Simulation summary

According to GGA-PBE, BaHgS₄Sn in No. 40 has a mean atomic volume of 29.3 Å^3/atom. Experiment gives BaHgS4Sn (Pnn2) a volume of 27.66 Å³/atom (diffraction).
According to r²SCAN, Y6Rh3Si5 in Cm has a mean atomic volume of 20.4 Å^3/atom.
At the HSEsol level, Cl₄Cu₂Pd in No. 12 (NM calculation) shows a calculated VBM–CBM gap of 2.26 eV.
According to r²SCAN+U, BaMnO₅Sr₃ in No. 59 has a maximum on-site magnetic moment of 3.90 μ_B, a saturation magnetic polarisation J_s of 0.00 T and a min(E_non-FM) − E_FM of -61.2 meV per magnetic atom.
At the r²SCAN+rVV10 level, Li4Cr2TcO7 in P-1 shows a mean atomic volume of 8.6 Å^3/atom.
According to HSE, AlH₄K in No. 88 has a ΔH_f of -0.23 eV/atom. Experiment gives AlH4K (Pnma) a formation enthalpy of -183.7 kJ/mol (single crystal, 298 K).
According to GGA-PBE, MgPtSm in No. 189 (remark: 4f moments left out) has a net magnetic moment μ of 0.00 μB per atom.
According to GGA-PBEsol, AlEuMgO₄ in No. 160 has a f → unoccupied band transition energy within Hubbard-I of 7.8 eV.
At the r²SCAN+D4 level, Br₇H₂N₄P₃ in No. 8 shows a mean atomic volume of 23.5 Å^3/atom.
According to GGA-PBE, CsNaLu3F11 in P-6m2 has a net magnetic moment μ of 0.00 μB per atom.
According to r²SCAN+U, Fe₂Ga₂O₁₁Sr₄ in No. 65 has a net magnetic moment μ of 0.00 μB per atom.
At the mBJ level, Ba2AuSb in Fm-3m shows a calculated minimum direct gap minus fundamental gap with the modified Becke–Johnson potential of 0.30 eV.
According to r²SCAN, CuPS₄Zn in No. 82 has a mass density of 3.43 g cm⁻³, an energy relative to the most stable decomposition products of -18 meV/atom and an atomisation energy per atom of 3.46 eV/atom.
According to r²SCAN, Ag₇NiO₂ in No. 166 has a mean atomic volume of 14.9 Å^3/atom.
According to r²SCAN, AlF₆Lu in No. 148 has a mass density of 4.62 g cm⁻³, an energy relative to the most stable decomposition products of 29 meV/atom and an atomisation energy per atom of 5.75 eV/atom.
According to r²SCAN+U, RbCo2F7 in Amm2 has a mean atomic volume of 15.2 Å^3/atom.